First-principles data

formula & symmetry & system & theory & remark & result & measured \\
\hline
BiSnIn & F$\bar{4}$3m & - & HSE06 hybrid DFT & - & lowest optical phonon frequency at Γ (imaginary shown as negative) 69.66 cm^-1 & - \\
Zn$_2$Rb$_2$OSe$_2$ & C2/m & under uniaxial strain of -2% in the [100] direction & HSE06 hybrid DFT & - & theoretical energy band gap 3.12 eV & - \\
3R-MoSSe & - & (0001)-plane biaxial strain: +0.75% & HSE06+D3(BJ) & - & theoretical energy band gap 1.24 eV & MoSSe (P3m1): optical gap 1.78 eV (film, 1 layer, 0 K, photoluminescence of the neutral exciton) \\
AuPt$_2$Ba$_3$As$_3$ & R32 & - & OFR2 & - & volume 25.9 Å³/atom & - \\
TaRuCo & P63/mmc & -1.5% uniaxial strain along [0001] & DFT (PBEsol) & - & lowest optical phonon frequency at Γ (imaginary shown as negative) 89.37 cm^-1 & - \\
In2SbTe & P4/mmm & - & TM & - & formation enthalpy -0.17 eV/atom & - \\
SrLi2SiSSe3 & Cm & - & r2SCAN meta-GGA & - & average Li-site bond length (5 nearest neighbors) 2.800 Å & - \\
Sc$_4$PSe$_3$ & Pm$\bar{3}$m & (111)-plane biaxial strain: +2% & HSE03 & doubtful & mean density of states in a window of roughly ±0.2 eV centred on E$_F$ 0.502 states/eV per atom & - \\
Al$_2$ZnSc$_3$ & P4/mmm & - & r2SCAN+D3(BJ)+SOC & - & volume 18.6 Å³/atom & - \\
GaN & - & (11$\bar{2}$0)-plane biaxial strain: +3% & BEEF-vdW & - & theoretical energy band gap 1.20 eV & unstrained GaN (P63mc): band gap 3.4 eV (bulk) \\
Ag$_5$Pt & Cmmm & - & HSE06 hybrid DFT & - & lowest optical phonon frequency at Γ (imaginary shown as negative) 94.52 cm^-1 & - \\
GaPtCoTi & I$\bar{4}$m2 & at 4 GPa & HSE06 hybrid DFT & - & mean density of states in a window of roughly ±0.2 eV centred on E$_F$ 0.086 states/eV per atom & - \\
YAuAgAl & Imm2 & - & HISS & - & volume 19.6 Å³/atom & - \\
Ga$_2$IrRu & P4/mmm & - & DFT-LDA & doubtful & Fermi-surface average of v$_F$ 4.947 10⁵ m/s & - \\
Cu$_4$CaP$_2$ & R$\bar{3}$m & (0001)-plane biaxial strain: -0.5% & PET-OMAD-S (machine-learned potential) & - & volume 14.2 Å³/atom & - \\
Ge$_3$Sb$_2$Se$_2$Te$_4$ & R3m & - & DFT-LDA & - & volume 26.5 Å³/atom & - \\
Al₂AgAsTe₂ & I4̄m2, no. 119 & - & r2SCAN meta-GGA & - & formation enthalpy -0.46 eV/atom & - \\
Be$_2$HgMgTe$_4$ & P3m1 & - & r2SCAN meta-GGA & - & ρ 5.521 g/cm3; ⟨d$_{NN}$⟩ 2.576 Å; lattice parameter along the a axis 4.256 Å; c-axis lattice parameter 14.45 Å; average Mg-site bond length (4 nearest neighbors) 2.733 Å & - \\
ZnCaAs & C2/m & - & HISS & - & volume 22.9 Å³/atom & - \\
Lu$_2$MgGeO$_6$ & R3 & (0001)-plane biaxial strain: +1.2% & DFT (PBEsol) & - & lowest optical phonon frequency at Γ (imaginary shown as negative) 119.5 cm^-1; mean high-frequency relative permittivity 4.216; n$_{avg}$ (long-wavelength limit, mean over directions) 2.053; signed birefringence (n$_ε$ − n$_ω$) -0.052 & - \\
ScAsO$_3$ & R3m & - & r2SCAN meta-GGA & - & volume 14.5 Å³/atom & - \\
Zn2SiO4 & I-42d & at 9 GPa & DFT (PBEsol) & without LO-TO splitting & highest Γ-point phonon frequency 953 cm^-1 & - \\
ordered Sn$_{0.2}$Ge$_{0.1}$Si$_{0.7}$ & R3m & - & r2SCAN meta-GGA & doubtful: it includes the strain energy of another functional's geometry & formation enthalpy 0.13 eV/atom & - \\
CsSiS$_3$ & P$\bar{1}$ & under uniaxial strain of -0.75% in the [100] direction & r2SCAN0 & - & theoretical energy band gap 4.24 eV & - \\
AgLiC$_2$ & P$\bar{6}$m2 & - & DFT-LDA & - & volume 15.1 Å³/atom & - \\
PdSr$_2$O$_4$ & Cmmm & - & LDA (VWN) & - & theoretical energy band gap 0.59 eV & - \\
PtSrO$_3$ & Imma & (100)-plane biaxial strain: -2% & HISS & - & theoretical direct band gap 2.103 eV; ΔE vs. the undeformed cell 12.49 meV/atom; mean in-plane stress σ$_∥$ (positive = tensile) -8.504 GPa & - \\
Cu2As & Fm-3m & - & HSE06 hybrid DFT & - & mean density of states in a window of roughly ±0.2 eV centred on E$_F$ 0.309 states/eV per atom; Fermi-surface average of v$_F$ 10.26 10⁵ m/s & - \\
BN & Fmm2 & (010)-plane biaxial strain: -2% & r2SCAN+rVV10 & - & volume 8.5 Å³/atom & unstrained BN (F-43m): volume 5.91 Å³/atom (diffraction) \\
AlZn$_3$Sr$_2$ & Cm & - & PET-MAD-S 1.6 (machine-learned potential) & - & G$_H$ 20.49 GPa; polycrystalline Young's modulus (Hill) 52.31 GPa; Poisson's ratio (Voigt–Reuss–Hill average) 0.277; aggregate compressional wave velocity V$_P$ 3.780 km s⁻¹; v$_t$ (polycrystal) 2.101 km s⁻¹; Debye temperature derived from elastic moduli 242.4 K & - \\
Ba2CrNbS4O2 & I4/mmm & - & HSE06 hybrid DFT & not the ground state & highest spin moment of any atom 2.655 μB & - \\
Mg4PtAgGe2 & P-6m2 & - & DFT (PBEsol) & - & mean density of states in a window of roughly ±0.2 eV centred on E$_F$ 0.364 states/eV per atom & - \\